O3-NaRhO2: theory against experiment

Volume. Calculations give 10.86 Å³/atom with WC, 11.25 Å³/atom with PBE, 10.67 Å³/atom with SCAN, 11.12 Å³/atom with PET-OMat-S (machine-learned potential), 10.74 Å³/atom with r²SCAN, 10.74 Å³/atom with PET-OMAD-S (machine-learned potential), 10.97 Å³/atom with SevenNet-0+D3(BJ) (machine-learned potential), 11.34 Å³/atom with MACE-MPA-0 (machine-learned potential), 10.31 Å³/atom with LDA, 10.62 Å³/atom with PET-MAD-S 1.6 (machine-learned potential), 11.18 Å³/atom with CHGNet 0.3.0 (machine-learned potential), 10.71 Å³/atom with PBEsol, 10.69 Å³/atom with HSE06 and 10.94 Å³/atom with MACE-MPA-0+D3(BJ) (machine-learned potential). In the lab it is 10.75 Å³/atom (diffraction).

Lattice constant a. Calculations give 3.122 Å with PBEsol and 3.121 Å with r²SCAN. Measurements give 3.097 Å (diffraction).

Lattice constant c. Calculations give 15.27 Å with r²SCAN and 15.23 Å with PBEsol. Experiment gives 15.527 Å (diffraction).

Band gap. Calculations give 2.46 eV with GW (G0W0 from PBEsol), 2.98 eV with GW (G0W0 from r²SCAN), 3.81 eV with PBE0@PBE, 2.65 eV with GLLB-SC, 1.72 eV with r²SCAN, 1.19 eV with PBE, 2.77 eV with mBJ, 1.30 eV with PW91, 1.19 eV with PBEsol, 1.15 eV with LDA, 3.22 eV with HSE06, 3.06 eV with HSE06@PBE, 1.73 eV with r²SCAN+rVV10 and 2.50 eV with GW (G0W0 from PBE). Experiment gives 1.8 eV (298 K, UV-vis diffuse reflectance).